Computed values

Within DFT-LDA, ordered Cd$_{0.75}$Hg$_{0.25}$S$_{0.5}$Te$_{0.5}$ (No. 156) is found to have an atomic volume of 28.9 Å³/atom.
Within DFT (PBEsol), ordered Ba$_{2}$PI$_{0.5}$Br$_{0.5}$ (No. 10) is found to have an atomic volume of 37.4 Å³/atom.
Within DFT (r2SCAN), AlGaInP$_{3}$ (No. 156) (+1% (0001) biaxial strain) is found to have an atomic volume of 22.4 Å³/atom.
Ti2RhPtGa2 (P-6m2) was studied in DFT-LDA, where its atomic volume equals 14.2 Å³/atom.
Within DFT (r2SCAN), Cl$_{5}$Fr$_{2}$NbSe (No. 107) (under uniaxial strain of -1.5% in the [001] direction) is found to have an atomic volume of 33.4 Å³/atom.
In3P2As (P-4m2) was studied in DFT (r2SCAN), where its atomic volume equals 26.6 Å³/atom.
Within DFT (r2SCAN), L12 TaRh3 (Pm-3m) (-2.4% uniaxial strain along [110]) is found to have an atomic volume of 14.2 Å³/atom. Experimentally, unstrained TaRh3 (Pm-3m) has a volume of 14.38 Å³/atom (diffraction).
AtCu (No. 216) was studied in SOGGA, where its atomic volume equals 28.7 Å³/atom.
hexagonal diamond Si (+3% (10$\bar{1}$0) biaxial strain) was studied in GFN1-xTB (tight binding), where its atomic volume equals 23.0 Å³/atom. In the lab, unstrained Si (Fd-3m) shows a volume of 20.02 Å³/atom (diffraction).
CsIO$_{6}$Pb (No. 149) (at a pressure of 10 GPa) was studied in CHGNet 0.3.0 (machine-learned potential), where its atomic volume equals 16.3 Å³/atom.
C54 TiSi2 (Fddd) (+0.8% biaxial strain in the (100) plane) was studied in DFT (PBEsol), where its atomic volume equals 14.0 Å³/atom. Measurements on unstrained TiSi2 (Fddd) find a volume of 14.14 Å³/atom (diffraction).
Within PET-OMAD-S (machine-learned potential), ordered Ga$_{0.25}$Al$_{0.75}$N (No. 6) is found to have an atomic volume of 10.7 Å³/atom.
AgCsKSb (No. 11) (-1.2% (001) biaxial strain) was studied in hybrid DFT (HSE06), where its atomic volume equals 38.4 Å³/atom.
PtS$_{2}$Se$_{2}$Sn (No. 164) was studied in rVV10 (remark: doubtful: it relaxed to a cell whose proportions differ from the given one's by over 8%), where its atomic volume equals 22.8 Å³/atom.
ordered Mg$_{0.5}$Cd$_{0.5}$GeAs$_{2}$ (No. 82) was studied in PET-OMat-S (machine-learned potential), where its atomic volume equals 26.0 Å³/atom.
Ga$_{5}$InP$_{3}$Sb$_{3}$ (No. 156) (-1% (11$\bar{2}$0) biaxial strain) was studied in DFT (PBEsol), where its atomic volume equals 24.8 Å³/atom.
Within optPBE-vdW, hexagonal antiperovskite Ba$_{3}$BiN is found to have an atomic volume of 34.5 Å³/atom.
WNbMo4 (P-3m1) was studied in r2SCAN+rVV10, where its atomic volume equals 15.9 Å³/atom.
Within DFT (PBEsol), Nb$_{4}$Ta$_{3}$ (No. 139) (+1.5% (110) biaxial strain) is found to have an atomic volume of 17.7 Å³/atom.
AgBr$_{6}$Ca$_{2}$Li (No. 146) (under uniaxial strain of +4.5% in the [1$\bar{1}$00] direction) was studied in hybrid DFT (HSE06), where its atomic volume equals 29.7 Å³/atom.
Within DFT (PBEsol), CSiSn (No. 164) is found to have an atomic volume of 17.2 Å³/atom.
AlO$_{4}$W (No. 65) (under uniaxial strain of -3% in the [001] direction) was studied in PET-OMat-S (machine-learned potential) (remark: doubtful: it relaxed to a cell whose proportions differ from the given one's by over 8%), where its atomic volume equals 10.5 Å³/atom. Experimentally, unstrained AlO4W (C2/m) has a volume of 9.78 Å³/atom (diffraction).
Within DFT (PBEsol), GaN$_{2}$Y (No. 115) is found to have an atomic volume of 14.4 Å³/atom.
CaNbO$_{3}$ (No. 140) was studied in DFT (r2SCAN), where its atomic volume equals 12.4 Å³/atom.